crystal & space group & system & theory & remark & result & measured \\
\hline
rhombohedral Ge$_2$SSn$_2$Te$_3$ & R3m, rhombohedral & -1.5% biaxial strain parallel to (0001) & PBE0 & - & calculated bandgap energy 0.86 eV & - \\
orthorhombic InN$_4$Sc$_3$ & Cmmm, orthorhombic & +1.5% biaxial strain parallel to (001) & PBEsol on HSE06 bands + spin-orbit coupling & - & one-third of the trace of the electron mobility tensor at 300 K 328.8 cm² V⁻¹ s⁻¹; mean μ$_e$ in the strained plane at 300 K 264.6 cm² V⁻¹ s⁻¹; μ$_e$,⊥(300 K) along the strain-plane normal 457.1 cm² V⁻¹ s⁻¹; μ$_p$ at 300 K (isotropic average) 143.6 cm² V⁻¹ s⁻¹; ⟨μ$_h$⟩ in the strained plane (300 K) 89.07 cm² V⁻¹ s⁻¹; out-of-plane hole mobility at 300 K (normal to the strain plane) 252.5 cm² V⁻¹ s⁻¹ & - \\
orthorhombic B$_2$Co$_2$Y & Fddd, orthorhombic & - & SevenNet-l3i5 (machine-learned potential) & - & lowest zone-center optical phonon frequency (negative if imaginary) 113.2 cm⁻¹ & - \\
Janus SnSSe & P3m1 & +3% uniaxial strain along [11-20] & PBEsol on HSE06 bands + spin-orbit coupling & - & one-third of the trace of the electron mobility tensor at 300 K 100.9 cm² V⁻¹ s⁻¹; electron mobility along the stress direction at 300 K 142.6 cm² V⁻¹ s⁻¹; electron mobility μ$_e$ at 300 K averaged over directions normal to the stress axis 80.00 cm² V⁻¹ s⁻¹; μ$_p$ at 300 K (isotropic average) 13.99 cm² V⁻¹ s⁻¹; hole mobility along the stress direction at 300 K 8.623 cm² V⁻¹ s⁻¹; μ$_p$ (⊥ stress, avg., 300 K) 16.67 cm² V⁻¹ s⁻¹ & - \\
tetragonal Si$_3$Sn & P$\bar{4}$m2, tetragonal & - & DFT-LDA & doubtful: the gap is so narrow that the bands may be crossed or inverted & calculated direct gap E$_g$,dir 0.377 eV & - \\
monoclinic Ag$_3$NiPd & P2/m, monoclinic & 16 GPa & GGA-PBEsol & - & volume per atom 13.7 Å³/atom & - \\
monoclinic Ba$_2$BiNbO$_6$ & C2/m, monoclinic & - & GGA-PBEsol & - & calculated direct gap E$_g$,dir 2.041 eV & Ba2BiNbO6 (double perovskite, R-3): smallest direct gap = 3.24 eV (film, UV-vis transmission and reflection) \\
SrPb2SnO & P4/mmm & - & vdW-DF-cx & - & volume per atom 25.0 Å³/atom & - \\
tetragonal O$_2$Zr & P4$_2$/nmc, tetragonal & 15 GPa & DFT-LDA & - & calculated direct gap E$_g$,dir 4.194 eV & O2Zr (tetragonal, P42/nmc): smallest direct gap = 5.87 eV (film, nanostructure, 5 nm layers in Al2O3 nanolaminate, Al2O3 absorption subtracted, optical transmission and reflection) \\
orthorhombic CN$_4$Sn$_2$ & Aea2, orthorhombic & - & GGA-PBEsol & - & lowest zone-center optical phonon frequency (negative if imaginary) 37.10 cm⁻¹; mean electronic dielectric constant ε$_∞$ 4.475; long-wavelength refractive index n$_∞$ averaged over polarisation directions 2.115 & - \\
trigonal CdS$_4$Se$_4$Zn$_7$ & P3m1, trigonal & - & DFT-LDA & - & volume per atom 20.9 Å³/atom & - \\
ScNbCo4 & F-43m & +2% biaxial strain in the (110) plane & r²SCAN & - & lowest zone-center optical phonon frequency (negative if imaginary) 68.99 cm⁻¹ & - \\
Ru3AlNi2 & P3m1 & - & GGA-PBEsol & - & E$_f$ -0.09 eV/atom & - \\
monoclinic GeLi$_2$PbSSeTe$_2$ & Cm, monoclinic & - & HSE & - & mean S–neighbor distance (3 nearest neighbors) 2.437 angstrom; mean Te–neighbor distance (3 nearest neighbors) 2.705 angstrom & - \\
monoclinic P$_2$W & C2/m, monoclinic & +1.5% biaxial strain parallel to (100) & r²SCAN & - & longest P–neighbour distance in the first coordination sphere 2.758 angstrom; strain component in the direction normal to (100) -0.826 % & - \\
monoclinic HfSTe & C2/m, monoclinic & - & HSE & doubtful: it includes the strain energy of another functional's geometry & E$_f$ -1.36 eV/atom & - \\